Calculated properties

According to DFT-r2SCAN, NaCl-type thallous iodide has a volumetric mass density of 6.28 g/cm3, a decomposition energy ΔE$_{d}$ (compound minus competing phases) of -161 meV/atom and an E$_{coh}$ of 2.43 eV/atom. As measured, TlI (Cmcm) has a density of 7.056 g/cm³ and a cohesive energy of 2.1 eV per atom.
At the DFT-r2SCAN level, nickel monophosphide (#36) shows a volume of 12.2 A^3/atom. Experimentally, NiP (Pbca) has a volume of 12.72 Å³/atom (diffraction).
At the RPBE level, the (001) surface plane of AgPt$_{4}$Ge (#2) shows a RPBE ΔE$_{ads}$(*O) of 2.40 eV, an adsorption energy of OOH calculated with the RPBE functional of 4.37 eV and a RPBE adsorption energy difference ΔE_O − ΔE_OOH of -1.97 eV.
At the B3LYP level, ScCuSn (F-43m) shows a volume of 20.6 A^3/atom.
According to HSE06+D3, PbAgOBr (#129) has a magnetic moment of 0.00 Bohr magnetons per atom.
According to r²SCAN+rVV10, the (100) surface of ZnO2 (Pa-3) has an ionization energy of 5.38 eV.
At the r²SCAN+rVV10 level, the (111) surface plane of half-Heusler BiPtLu shows an E$_{surf}$ of 1.52 J m-2.
At the DFT-r2SCAN level, Os$_{2}$W (#63) shows a formation energy from the elements of 0.06 eV/atom.
At the PBE-D3 level, Zn ZIF with Br at position 2 and N at 4 and 5 shows a bulk modulus under uniform strain of 10.7 GPa, a low-frequency dielectric constant of 2.18 and a D$_{i}$ of 10.2 Å.
According to DFT-r2SCAN, Au2PbP2 (Cmcm) has a volume of 21.1 A^3/atom. Experimentally, it has a volume of 20.64 Å³/atom (diffraction).
At the DFT-r2SCAN level, the (100) surface plane of FeB-type NiY (no spin) shows a vacuum work function of 2.56 eV.
At the r²SCAN+rVV10 level, Tl$_{2}$Cs$_{3}$Br$_{9}$ (#164) shows a volumetric mass density of 5.15 g/cm3, a decomposition energy ΔE$_{d}$ (compound minus competing phases) of 7 meV/atom and an E$_{coh}$ of 2.74 eV/atom.
At the r²SCAN+rVV10 level, AlYBa$_{2}$Po$_{5}$ (#36) shows a magnetic moment of 0.00 Bohr magnetons per atom.
At the r²SCAN+rVV10 level, Li2NH (Cmcm) shows a volumetric mass density of 1.58 g/cm3, a decomposition energy ΔE$_{d}$ (compound minus competing phases) of -19 meV/atom and an E$_{coh}$ of 3.20 eV/atom. In the lab, Li2NH (anti-fluorite, Fm-3m) shows a density of 1.48 g/cm³.
According to DFT-PBEsol, NaGdS2 (R-3m) has a formation energy from the elements of -1.87 eV/atom.
According to the study of doping limits (r²SCAN, against HSE06's band edges), WBa$_{3}$N$_{4}$ (#61) has an n-type doping limit below the conduction band minimum of -0.49 eV, a p-type pinning level E$_{pin}$ − E$_{VBM}$ of 0.93 eV and a larger of the n-type and p-type doping limits of 0.93 eV.